Computed values

SrBiFeSnO6 (R3); TASK (remark: not the ground state); magnetic moment 0.5 Bohr magnetons per atom
Ba4NiTaO8 (Cmmm); DFT (r2SCAN); magnetic moment 0.1 Bohr magnetons per atom
Mn7Ga (I4/mmm); AM05+SOC; magnetic moment 0.3 Bohr magnetons per atom
Fe6Co (R-3m), at 3 GPa; DFT (PBEsol); magnetic moment 2.2 Bohr magnetons per atom
Ti2Co3Ag2 (R3m); vdW-DF-cx; magnetic moment 0.5 Bohr magnetons per atom
MnRhNiZn (Pmmm); hybrid DFT (HSE06); magnetic moment 1.2 Bohr magnetons per atom
HfZrIr2Co2Pb2 (P-4m2); LDA (VWN); magnetic moment 0.2 Bohr magnetons per atom
Mn3AsCl2Br (Pm); DFT (PBEsol); magnetic moment 2.0 Bohr magnetons per atom
Cs5CoSeO2 (P4/mmm); hybrid DFT (HSE06); magnetic moment 0.2 Bohr magnetons per atom
CoPd3 (Pmmn), AFM ↑↑↓↓; AM05; magnetic moment 0.0 Bohr magnetons per atom [measured: CoPd3 (phase not stated): saturation moment per atom = 0.84 μB]
CuNi2VS4 (P-42m); N12; magnetic moment 0.2 Bohr magnetons per atom
GdCdAsO (P4/nmm), biaxial ε∥ = -0.8%, (001) plane; DFT (r2SCAN); magnetic moment 1.8 Bohr magnetons per atom
Ti2Cd3 (Fdd2); DFT (r2SCAN); magnetic moment 0.6 Bohr magnetons per atom
Mn3Al5 (P4/mmm); r2SCAN+SOC; magnetic moment 0.9 Bohr magnetons per atom
Cr2AuSe4 (Fd-3m), spins parallel; MVS; magnetic moment 0.8 Bohr magnetons per atom
Ni4Cu3 (I4/mmm), biaxial ε∥ = -0.75%, (001) plane; DFT (PBEsol); magnetic moment 0.2 Bohr magnetons per atom
K2BaIrO4 (I-4m2), biaxial ε∥ = -2%, (001) plane; DFT (PBEsol); magnetic moment 0.0 Bohr magnetons per atom
TaCo4Au (F-43m), spins antiparallel between neighbouring (001) planes; DFT (r2SCAN) (remark: doubtful); magnetic moment 0.0 Bohr magnetons per atom
barium nickel niobate (Ba3NiNb2O9) (P-3m1), -0.75% axial strain in the [11-20] direction; BEEF-vdW; magnetic moment 0.1 Bohr magnetons per atom [measured: unstrained Ba3NiNb2O9 (P-3m1): saturation moment per atom = 0.1467 μB (polycrystal, in a saturating field, 1.4 K, high-field DC magnetization)]
SrFe2O6 (P63/mcm); N12 (remark: not the ground state); magnetic moment 0.7 Bohr magnetons per atom
MnPt3O8 (R-3m); LDA (VWN); magnetic moment 0.2 Bohr magnetons per atom
GdYIn2Al4 (P4/mmm); hybrid DFT (HSE06); magnetic moment 0.9 Bohr magnetons per atom
YTiH6 (Fm-3m); DFT (LDA); magnetic moment 0.1 Bohr magnetons per atom
Cu2TiO4 (Fd-3m), on the lattice of Fe2TiO4; DFT (r2SCAN); magnetic moment 0.3 Bohr magnetons per atom